DFT results

hafnium cobalt telluride Hf6CoTe2 [#189] by OFR2 -> enthalpy of formation -0.50 eV per atom
yttrium chromium platinum silicide Y2CrPt3Si4 [#115] by vdW-DF-C09 -> net spin moment 0.23 μB/atom
ScPd2Ga4 intermetallic [#166] by rVV10 -> average DOS within approximately ±0.2 eV of the Fermi level 0.363 states/eV per atom
Co5Pd4Ni [P3m1] by r²SCAN -> net spin moment 1.16 μB/atom
α-magnesium pyrovanadate, -3% uniaxial deformation along [010], cell otherwise fixed by GGA-PBEsol -> energy relative to the unstrained structure 5.801 meV atom⁻¹, axial stress under uniaxial loading (tensile positive) -5.355 GPa
PbSnZn2Te4 [C2/m], on the lattice of CdSnZn2Te4 by r²SCAN -> mean nearest-neighbour (NN) spacing 2.911 Å, average Pb-site bond length (6 nearest neighbors) 3.140 Å
Mn2PtPdNi2 intermetallic [#123], at p = 6 GPa by MGGAC -> average DOS within approximately ±0.2 eV of the Fermi level 0.489 states/eV per atom, spin polarisation of the electronic states near the Fermi level -38.89 %, largest single-site spin moment (m_max) 3.875 μ_B
ZrSPo [Pnma] by LDA -> enthalpy of formation -1.26 eV per atom
CdSnO2 [Pmm2], at 4 GPa by r2SCAN+D3(BJ) -> unit-cell parameter a 3.773 Å, b-axis lattice constant 11.01 Å, c-axis lattice parameter 4.511 Å, crystal density 6.995 g/cm³, mean nearest-neighbour (NN) spacing 2.140 Å, smallest first-neighbour distance of oxygen 2.119 Å
NpN [Fm-3m] by HSE -> average DOS within approximately ±0.2 eV of the Fermi level 0.468 states/eV per atom, spin polarisation of the electronic states near the Fermi level 47.28 %, largest single-site spin moment (m_max) 3.000 μ_B; vs expt.: ordered moment 1.4 μB (polycrystal, for Np)
TiCr2AlC2 [P63/mmc] by PET-OMat-S (machine-learned potential) -> isotropic shear modulus μ (Hill approximation) 119.2 GPa, Hill-averaged Young's modulus 285.1 GPa, elastic stiffness c11 311.8 GPa, elastic stiffness c12 69.69 GPa, elastic stiffness c13 91.96 GPa, elastic stiffness c33 277.7 GPa; vs expt.: shear modulus 133 GPa (ceramic), Young's modulus 315 GPa (ceramic)
HfTi2PdNi3As4 [#6] by r²SCAN -> average DOS within approximately ±0.4 eV of the Fermi level 0.361 states/eV per atom, isotropic shear modulus μ (Hill approximation) 65.74 GPa, Hill-averaged Young's modulus 171.6 GPa, Poisson's ratio (Voigt–Reuss–Hill average) 0.305, aggregate compressional wave velocity V_P 5.306 km/s, polycrystalline transverse sound velocity 2.811 km/s
PdCu4In3 intermetallic [#156] by r²SCAN -> enthalpy of formation 0.18 eV per atom
Cu2V2Se3S3 [#6] by r²SCAN -> crystal density 4.935 g/cm³, mean nearest-neighbour (NN) spacing 2.362 Å, unit-cell parameter a 6.794 Å, b-axis lattice constant 3.298 Å, c-axis lattice parameter 8.974 Å, angle β between the conventional lattice vectors a and c 109.8 deg
palladium silver oxide PdAg2O [#63] by r²SCAN -> crystal density 9.456 g/cm³, mean nearest-neighbour (NN) spacing 2.219 Å, unit-cell parameter a 7.930 Å, b-axis lattice constant 5.376 Å, c-axis lattice parameter 5.572 Å, average O-site bond length (6 nearest neighbors) 2.350 Å
beryllium cadmium zinc selenide BeCdZnSe3 [#44] by mBEEF -> average volume per atom 22.8 Å^3/atom